DFT results

Q: What does rev-vdW-DF2 give for MnFeAl (P4/nmm)?
A: The calculated band gap is 0.0 eV.

Q: What does SCAN give for Bi₂Ca₃Sr₂O₂ (P4̄m2)?
A: The calculated band gap is 0.8 eV.

Q: What does DFT-HSE06 give for Ra2CaWO6 (Fm-3m)?
A: The calculated band gap is 4.2 eV.

In experiments on Ge2Sb2SeTe4 (alloy, R-3m), the band gap is 0.59 eV (film, FTIR reflectance and ellipsometry).
Q: What does HSEsol give for Ge₂Sb₂SeTe₄ (Cm)?
A: The calculated band gap is 0.0 eV.

Q: What does HISS give for the CuBO₂(110) surface (I4̄2d) (12.2 Å film)?
A: The calculated band gap is 4.0 eV.

Q: What does DFT-PBEsol give for InAu₂Pd (I4̄m2)?
A: The calculated band gap is 0.0 eV.

Q: What does DFT-r2SCAN give for Ca4MgNbO6 (C2/m)?
A: The calculated band gap is 0.0 eV.

In the lab, GaInP2 (phase not stated) shows a band gap of 1.83 eV (p-type layer in tandem cell).
Q: What does DFT (LDA) give for the GaInP₂(112̄0) surface (R3̄m) (9.9 Å film)?
A: The calculated band gap is 0.6 eV.

Task: estimate the DFT-HSE06 result for the Ag₂MgCa₃(101) surface (P4/mmm) (10.4 Å film).
Answer: calculated band gap 0.0 eV

Q: What does DFT-HSE06 give for the Sn₄Au₂PdCo(010) surface (C2/m) (4.1 Å film)?
A: The calculated band gap is 0.0 eV.

Q: What does DFT-HSE06 give for InCuTeS (Cc)?
A: The calculated band gap is 1.1 eV.

Q: What does DFT-r2SCAN give for the Ga₃In₂P₄As(010) surface (Cm) (4.0 Å film)?
A: The calculated band gap is 2.1 eV.

Q: What does HSE12 give for the (110) surface of ZnBr2 (I-42d) (6.1 Å film)?
A: The calculated band gap is 5.0 eV.

Q: What does SG4 give for InAg₃ (Pmmn)?
A: The calculated band gap is 0.0 eV.

Q: What does vdW-DF3-opt1 give for GaInNi₆N (F4̄3m)?
A: The calculated band gap is 0.0 eV.

Task: estimate the DFT-PBEsol result for the Cu₂Ti(010) surface (Cmcm) (11.3 Å film).
Answer: calculated band gap 0.0 eV

Q: What does PBEsol+DMFT give for the (110) surface of Mn2ZnGa (Fm-3m) (4.1 Å film)?
A: The calculated band gap is 0.0 eV.

Task: estimate the DFT-HSE06 result for the (110) surface of Sc2ZnGa (Fm-3m) (7.0 Å film).
Answer: calculated band gap 0.0 eV

Task: estimate the DFT-r2SCAN result for a (11-20) film of Pt2Ag (about 12 Å thick ({110} on the underlying cubic axes)).
Answer: calculated band gap 0.0 eV

Task: estimate the N12 result for the Al₂Pd₃Hf(101̄0) surface (P3̄m1) (7.7 Å film).
Answer: calculated band gap 0.0 eV

Task: estimate the DFT-HSE06 result for the (11-20) surface of MgHgS2 (R-3m) (3.9 Å film).
Answer: calculated band gap 3.6 eV

Task: estimate the HISS result for Mo₂V (I4/mmm).
Answer: calculated band gap 0.0 eV

Task: estimate the HISS result for the Pt₅Co(101̄0) surface (P6̄2m) (16.4 Å film).
Answer: calculated band gap 0.0 eV

Q: What does r2SCAN+SOC give for the SnRu₂Mg₂(100) surface (P4/mbm) (13.2 Å film)?
A: The calculated band gap is 0.0 eV.